Fe2NiPtB4 in Pm, no. 6, SL with (m, n) = (2, 2) | PET-OMat-S (machine-learned potential) | cell volume per atom: 8.7 Å3/atom
ZnCdHg2S2Te2 in P3m1, no. 156, SL with (m, n) = (2, 2) | DFT (LDA) | cell volume per atom: 27.2 Å3/atom
Ti4Si3Ge in Pmmm | DFT-PBEsol | cell volume per atom: 14.5 Å3/atom
cubic Laves phase ZrIr2 | DFT-PBEsol | cell volume per atom: 16.5 Å3/atom [observed: volume 16.61 Å³/atom (diffraction)]
ordered Al0.5Ga0.5P in P-4m2, no. 115, SL with (m, n) = (2, 2) | GFN1-xTB (tight binding) | cell volume per atom: 21.9 Å3/atom
TaAgS2 in P6_3mc, no. 186 | MACE-MPA-0 (machine-learned potential) | cell volume per atom: 19.2 Å3/atom
LiCdB2 in P-3m1, no. 164, SL with (m, n) = (4, 4) | PET-OMat-S (machine-learned potential) | cell volume per atom: 12.7 Å3/atom
IrPt in P-3m1, no. 164, SL with (m, n) = (2, 2) | DFT-PBEsol | cell volume per atom: 14.6 Å3/atom